[r²SCAN] monoclinic MgCdHgZnSe4 (Pm, no. 6): theoretical direct band gap = 1.120 eV
[HSE06] rhombohedral Y6TeO12 (R-3, no. 148): theoretical direct band gap = 5.109 eV
[HSE06] orthorhombic InGa2AlAs4 (Pmm2, no. 25), +0.8% isotropic strain within the (100) plane: theoretical direct band gap = 1.147 eV, E_strain = 1.425 meV per atom, average in-plane stress (tensile positive) = 1.165 GPa
[HSE06+D3(BJ)] monoclinic Sb2O3 (antimony trioxide) (P2_1/c, no. 14), -3.6% isotropic strain within the (010) plane (remark: doubtful: it relaxed to a cell whose proportions differ from the given one's by over 8%): theoretical direct band gap = 3.459 eV, E_strain = 13.84 meV per atom, average in-plane stress (tensile positive) = -3.736 GPa [observed: unstrained Sb2O3 (orthorhombic, Pccn): optical gap 3.3 eV]
[HSE06] rhombohedral B5Bi2As2Sb (R3m, no. 160), +2% isotropic strain within the (0001) plane: theoretical direct band gap = 0.813 eV
[HISS] triclinic BeAl2Te3Se (P1, no. 1), +3% strain along the [100] axis, no transverse cell relaxation: theoretical direct band gap = 2.747 eV
[GGA-PBEsol] Mg3ZnSe3Te (Pm), on the lattice of Cd3ZnSe3Te: theoretical direct band gap = 1.679 eV
[DD-RSH-CAM] BeTe (F-43m), +6.75% shear strain between [110] and [001]: theoretical direct band gap = 3.875 eV [observed: unstrained BeTe (zinc blende, F-43m): smallest direct gap 4.1 eV (300 K, optical reflection)]
[HSE06] GaAl2As3 (C222), on the lattice of GaAl2P3: theoretical direct band gap = 1.912 eV
[r2SCAN+D3(BJ)-ATM] α-Ga2O3 (R-3c), -3.6% biaxial strain in the (10-10) plane, other dimensions held: theoretical direct band gap = 4.580 eV [observed: unstrained Ga2O3 (corundum, R-3c): smallest direct gap 5.32 eV]
[DD-RSH-CAM] 3R-indium monoselenide, applied [1-100]–[0001] shear of +3%: theoretical direct band gap = 1.471 eV [observed: unstrained InSe (rhombohedral, R3m): smallest direct gap 1.35 eV]
[r2SCANh] hexagonal ZnTe (zinc telluride) (P6_422, no. 181), applied [0001]–[1-100] shear of +6.75%: theoretical direct band gap = 1.522 eV, E_strain = 11.98 meV per atom, shear stress τ = 2.206 GPa [observed: unstrained ZnTe (F-43m): band gap 2.26 eV]
[LDA] monoclinic Cs2SrPb2Se2S2 (C2/m, no. 12): theoretical direct band gap = 1.254 eV
[rVV10] WSCl4 (P-1): theoretical direct band gap = 1.650 eV
[HSE06] RbLiCl2 (P4/nmm), +0.8% uniaxial strain along [001]: theoretical direct band gap = 6.436 eV
[HSE06] hexagonal ScTlSe2 (P6_3/mmc, no. 194): theoretical direct band gap = 2.122 eV
[LC-ωPBE] monoclinic K2Pb2S3 (C2/m, no. 12): theoretical direct band gap = 6.155 eV, G_Hill = 9.65 GPa, E_Hill = 24.35 GPa, Poisson's ratio (Hill) = 0.261, longitudinal wave speed cL in a polycrystal = 2.630 km/s, transverse wave speed cT in a polycrystalline solid = 1.495 km/s
[HSE06] rhombohedral AuGaS2 (R-3m, no. 166): theoretical direct band gap = 2.492 eV, direction-averaged hole mass mh (harmonic mean) = 0.527 mₑ
[GLLB-SC] HfTiN2O (I4mm), +1.6% biaxial strain in the (110) plane, other dimensions held: theoretical direct band gap = 2.606 eV
[DD-PBE0] tetragonal CsMg4PAs2 (P4/mmm, no. 123), (100) in-plane biaxial strain of +2%, no out-of-plane cell relaxation: theoretical direct band gap = 2.276 eV
[B3LYP] rhombohedral In3Al2P2As3 (R3m, no. 160): theoretical direct band gap = 1.214 eV, G_Hill = 36.56 GPa, E_Hill = 91.39 GPa, c11 = 114.8 GPa, c12 = 36.05 GPa, c13 = 29.62 GPa
[LDA] monoclinic In3Ga3SSe5 (Cm, no. 8), (001) in-plane biaxial strain of +1.5%, no out-of-plane cell relaxation: theoretical direct band gap = 0.463 eV
[PBEsol+D3(BJ)] tetragonal SrS2 (strontium disulfide) (I4/mcm, no. 140), P = 3 GPa: theoretical direct band gap = 1.729 eV
[B3LYP] rhombohedral AgYTe2 (R3m, no. 160): theoretical direct band gap = 1.857 eV
[HSE06+D3] monoclinic ScAlCl6 (C2, no. 5): theoretical direct band gap = 5.451 eV
[HSE06] monoclinic AgHgPSe4 (Pc, no. 7): theoretical direct band gap = 1.915 eV
[r²SCAN] monoclinic Ba2Cu3AgO4 (C2/m, no. 12), +2% strain along the [010] axis, no transverse cell relaxation: theoretical direct band gap = 1.829 eV
[HSE06] ZnCdH2O2F2 (Pm): theoretical direct band gap = 4.193 eV
[r²SCAN] orthorhombic LaAlTa2O8 (Cmmm, no. 65): theoretical direct band gap = 3.042 eV
[GGA-PBEsol] cubic MgZn3Se4 (P-43m, no. 215): theoretical direct band gap = 1.472 eV
[TPSSh] monoclinic HfSi2O6 (Cm, no. 8): theoretical direct band gap = 3.887 eV
[HSE06] tetragonal Mg3ZnTe4 (I-42m, no. 121): theoretical direct band gap = 2.915 eV